First-principles data

SnGeSi4 (P-1) / DFT (r2SCAN) / formation enthalpy: 0.06 eV/atom
rocksalt ScN (110) surface, 6.4 Å thick film / PET-OMAD-S (machine-learned potential) / surface energy: 2.72 J/m²
AlN (Fm-3m), (001) surface, 10.1 Å film / DFT-PBE / conduction band minimum below the vacuum level: 1.42 eV; vs experiment: AlN (wurtzite, P63mc): electron affinity = 1.9 eV (298 K)
NbMoS4 (Cm), sheet, 1 layer / r2SCAN+D3(BJ) / mean nearest-neighbor separation: 2.422 angstrom / out-of-plane distance between the outermost atoms: 3.110 angstrom / a-axis lattice constant: 3.271 angstrom / lattice constant b: 5.671 angstrom
FeCo8Se6S2 (I4/mmm) / PET-OMat-S (machine-learned potential) / Voigt–Reuss–Hill shear modulus: 44.81 GPa / Young's modulus (Voigt–Reuss–Hill average): 118.1 GPa / frequency of the highest optical mode at Γ in the computed cell: 394.7 cm⁻¹ / ν (Hill average): 0.318 / polycrystalline longitudinal sound velocity: 5.016 km/s / shear sound speed (polycrystalline): 2.592 km/s
Ga3Al5Sb7As (P1) / DFT-PBE / enthalpy of mixing ΔH_mix from the Cm end members Ga3Al5Sb8 and Ga3Al5As8: 13.93 meV atom⁻¹
ordered AlP0.8As0.2 (100) surface (I-4), 4.4 Å thick film / DFT-PBE / conduction band minimum below the vacuum level: 4.64 eV
MoN (P6_3/mmc), tin incorporated on the molybdenum sublattice (site 2 of 2), 6.25% Sn doping / DFT-PBE / density of states within about 0.4 eV of the Fermi energy: 0.433 states/eV per atom
GeSi2 (P-3m1), neutral germanium vacancy, +1% equibiaxial strain in (0001) ∥ cubic {111}, supercell size: 24 atoms, μ at the Si-rich limit / DFT (LDA) (remark: doubtful) / E_f: 3.30 eV
SrAg4Sb2 (R-3m), Cd substituting for Ag (14-fold site), 25% Cd / DFT-PBEsol / density of states within about 0.4 eV of the Fermi energy: 0.231 states/eV per atom
gamma-Y2Si2O7 (010) surface (P2_1/c), 5.4 Å thick film / DFT-PBEsol / valence band maximum below the vacuum level: 6.29 eV
Ga2AlAs3 (Imm2), (010) surface, 18.1 Å film / DFT-PBEsol / surface energy: 0.67 J/m²
HfSSe (P3m1), sheet, 2 layers / HSE06@PBE / calculated band gap Eg: 1.44 eV
Al3BN4 (Cm) / DFT-PBEsol / average distance between B and its 4 nearest neighbours: 1.690 angstrom / average distance between Al and its 4 nearest neighbours: 1.870 angstrom
SiO2 (Imma), neutral O vacancy (site 1 of 3), 36-atom cell, O-rich / DFT (LDA) (remark: doubtful: it includes the strain energy of another functional's geometry) / E_f: 5.67 eV
BaSrTi2O6 (R3m), neutral oxygen vacancy (5-fold site), periodic cell with 40 atoms / DFT (r2SCAN) (remark: doubtful: the moment doesn't fit the electron count, so bands are partly filled on this k-mesh) / net spin magnetization integrated over the cell: 1.266 μB / max. atomic spin moment ms: 0.151 μB
HfNb2CN2 (001) surface (Immm), 4.7 Å thick film / DFT-PBEsol / mean nearest-neighbor separation: 2.157 angstrom / distance between the top and bottom atomic planes of the slab: 3.079 angstrom / min. internuclear distance: 2.113 angstrom
BaSrCd4As4 (P-3m1), neutral Cd-on-As antisite (4-fold site), 30-atom cell, from the pure elements / DFT (r2SCAN) / E_f: 2.95 eV
Sn3Ge2SiN8 (C2/m) / DFT-PBEsol / a-axis lattice constant: 10.44 angstrom / lattice constant b: 6.038 angstrom / cell length c: 6.093 angstrom
ZrSiC2 (R3m), indium incorporated on the silicon sublattice, 1 out of 7 / DFT (r2SCAN) / substitution energy: 1.72 eV
InH2F (P4/mmm), S substituting for F, 1 in 8 / DFT (r2SCAN) / substitution energy: 4.34 eV
ordered Hf0.5Zr0.5S2 (P-3m1), neutral native hafnium interstitial, 24-atom supercell, referenced to the pure elements / SCAN (remark: doubtful: it includes the strain energy of another functional's geometry) / E_f: -1.57 eV
LiAsSe2 (110) surface (C2/m), 16.2 Å thick film / HSE06@PBE / calculated band gap Eg: 0.49 eV; vs experiment: bulk LiAsSe2 (Cc): band gap = 1.06 eV (powder)
Sn2PtS3Se3 (Cm), ultrathin sheet, 1-layer / rVV10 / cleavage energy Ecl: 0.40 J/m²